DFT results

WRuSi2 (#187) by HSE → theoretical band gap 0.00 eV
W2TiMoTe8 (#187), [11-20] axis strained uniaxially by +1.5% by HISS (remark: doubtful) → theoretical band gap 0.21 eV
Ge2N2O (Cmc21), +2% uniaxial strain along [010] by LDA → theoretical band gap 2.82 eV
In2O3 (#12), uniaxial ε_[100] = +3%, ε⊥ = 0 by PBE0 → theoretical band gap 2.71 eV [expt.: unstrained In2O3 (Ia-3): band gap = 2.6 eV (298 K, indirect)]
CsRbSe (#216) by HSE → theoretical band gap 2.62 eV
Ga2TeS2 (#109) by DD-r2SCANH+SOC → theoretical band gap 3.39 eV
Ag2HgGeS2Te2 (#5), [010] axis strained uniaxially by -3% by r2SCANh → theoretical band gap 0.73 eV
6H-SiC (P63mc), -0.5% biaxial strain in the (10-10) plane by LC-ωPBE → theoretical band gap 7.81 eV [expt.: unstrained SiC (6H, P63mc): band gap = 3.02 eV (indirect)]
InSb2S (#2), cell parameters taken from InSb2Se by HSE → theoretical band gap 0.94 eV
Sn2Ge2Se3Te (#6), [010] axis strained uniaxially by +1.5% by rVV10 → theoretical band gap 0.57 eV
TeAsBr (#156) by r2SCAN+D3(BJ) → theoretical band gap 1.13 eV
CaNi2Si (Pmmn), on the lattice of BaNi2Si by GGA-PBEsol → theoretical band gap 0.00 eV
KRbLi2Cd2O4 (#8) by DD-RSH-CAM+SOC → theoretical band gap 4.14 eV
TiGeO4 (#119), 1/1 superlattice by evGW0@r2SCAN → theoretical band gap 4.81 eV
Sr4Ir4CdInSi2 (#107) by vdW-DF3-opt1 → theoretical band gap 0.00 eV
MgHg2ZnSe4 (#160), uniaxial ε_[0001] = +2.4%, ε⊥ = 0 by LDA → theoretical band gap 0.00 eV
Ba2ZnO3 (#71) by M06-HF → theoretical band gap 8.22 eV
VWMoSi6 (Fmm2) by vdW-DF-cx → theoretical band gap 0.00 eV
MgNi2In (#194) by HSE → theoretical band gap 0.00 eV
PtS (P42/m), +1.5% biaxial strain in the (001) plane by HISS+SOC → theoretical band gap 1.81 eV [expt.: unstrained PtS (P42/mmc): band gap = 1.4 eV (powder, diffuse reflectance)]
Mg5ZnO6 (#187), +1% biaxial strain parallel to (11-20) by DD-r2SCANH → theoretical band gap 5.97 eV
ScTaIr2 (Pm) by GGA-PBEsol → theoretical band gap 0.00 eV
β-HfMo2O8 (#15) by LDA → theoretical band gap 2.91 eV
ZnIn2Se4 (#111), -1% biaxial strain parallel to (001) by r2SCAN+D4 → theoretical band gap 1.45 eV [expt.: unstrained ZnIn2Se4 (phase not stated): band gap = 1.82 eV (one of three discrepant reported values)]